Simulation summary

Ta2O5 [Cmmm] by LDA -> calculated band gap 2.07 eV; vs experiment: Ta2O5 (phase not stated): band gap = 3.9 eV
CoFe₃NiPd(010) surface [No. 38], 7.3 Å film by rev-vdW-DF2 -> work function 4.85 eV
SnGeSc2In2Se8 [C222] by PBE (remark: doubtful: it includes the strain energy of another functional's geometry) -> enthalpy of mixing ΔH_mix from the I4̄m2 end members GeScInSe₄ and SnScInSe₄ -1.475 meV per atom
NbO₆RuSr₂ [No. 87], neutral O vacancy (VO) (6-fold site), 30-atom cell, from the pure elements by PBEsol -> formation energy 4.95 eV
iron monoaluminide [No. 166] by PBEsol -> mean atomic volume 11.5 Å³/atom; vs experiment: FeAl (Pm-3m): volume = 12.32 Å³/atom (diffraction)
lautite (AsCuS), (001) surface plane, 5.4 Å film by PBE+D4 -> work function 4.65 eV
ordered AlAs₀.₇₅P₀.₂₅ [No. 215], Zn-for-Al substitution (ZnAl), 1 in 16 by PBE -> a-axis lattice constant 5.676 angstrom, average distance from the dopant site to its 4 nearest neighbors 2.454 angstrom, relative change in volume per atom -0.102 %
AlGaInSb₃ [No. 44] by HSE06 -> calculated Eg^dir 1.005 eV
N₅Ta₄(001) surface [No. 87], 4.3 Å film by PBE -> average nearest-neighbor distance 2.115 angstrom, slab thickness d between the centres of the outermost atoms 2.645 angstrom, separation of the closest pair of atoms 2.100 angstrom
ordered Mg₀.₅Cd₀.₅Cl₂, neutral Cd vacancy (VCd) in a sheet, 24-atom cell by revPBE+D3 -> electron affinity 5.92 eV
costibite cobalt antimony sulfide [No. 31] by PBE -> mean atomic volume 17.6 Å³/atom; vs experiment: volume = 17.15 Å³/atom (diffraction)
PdPtSe2S2 [P-1] by PBEsol -> volumetric mass density 6.907 g/cm³, average nearest-neighbor distance 2.283 angstrom, a-axis lattice constant 5.547 angstrom, unit-cell edge length b 5.651 angstrom, unit-cell parameter c 8.037 angstrom, average distance from Pd to its 4 nearest neighbors 2.375 angstrom
GeHfO₈SnZr [No. 6] by PBE -> calculated band gap 1.62 eV
SeTe [No. 123] by PBE (remark: doubtful: it includes the strain energy of another functional's geometry) -> alloy formation energy referenced to the Pm3̄m phases of tellurium and selenium -8.020 meV per atom
gadolinium oxide, (0001)-cut slab, about 12 Å thick, with S for the outermost O by PBEsol -> IP 7.26 eV
HfNi2Si2 [I4/mmm], Pt substituting for Ni, 1 in 10 by PBEsol -> a-axis lattice constant 3.733 angstrom, unit-cell parameter c 9.671 angstrom, average distance from the dopant site to its 4 nearest neighbors 2.358 angstrom, relative change in volume per atom 1.935 %